Simulation summary

TPSS gives Al5Co2MnPtAu (Pm) (in the unit cell of Al5Co2MnPtNi) a N(E) within ~0.2 eV of EF of 0.448 states/eV per atom, a spin polarization near the Fermi level of -1.48 % and a largest local spin magnetic moment μ_spin of 0.978 μB. In experiments on ZrCo6Ge6 (P6/mmm), a = 5.061, c = 7.808 Å (single crystal, X-ray diffraction) and the density is 8.45 g/cm³. DFT-LDA gives ZrCo6Ge6 (P6/mmm) a lattice parameter along the a axis of 4.949 angstrom, a unit cell dimension c of 7.613 angstrom, a volumetric mass density of 9.056 g cm⁻³, an average nearest-neighbor distance of 2.405 angstrom, a minimum first-shell distance around Co of 2.379 angstrom and a longest Co bond length in the first coordination shell of 2.567 angstrom. DFT (PBEsol) gives CuAu-ordered Ga0.5Al0.5As a calculated smallest direct gap of 1.003 eV. DFT-LDA predicts that BaBi2 (P6/mmm) (in the unit cell of BaSb2) has a N(E) within ~0.2 eV of EF of 0.564 states/eV per atom. PBEsol+D3(BJ) predicts that InGa2Sb3 (P63mc) has a calculated VBM–CBM gap of 0.00 eV. When PbHfO3 (Pbam) at ambient pressure is measured, the volume is 14.10 Å³/atom (100 K, diffraction). DFT (PBEsol) predicts that cubic PbHfO3 (Pm-3m) (at 16 GPa) has an average volume per atom of 12.9 Å3/atom. r2SCAN meta-GGA gives PdAu3 (I4/mmm) (+0.75% uniaxial strain along [001]) an average strain perpendicular to the loading direction of -0.357 %. r2SCAN meta-GGA predicts that ordered Ge1.5Si1.5N4 (Imm2) ((001) plane strained biaxially by +3%) has a directionally averaged hole effective mass (harmonic mean) of 0.728 m_0.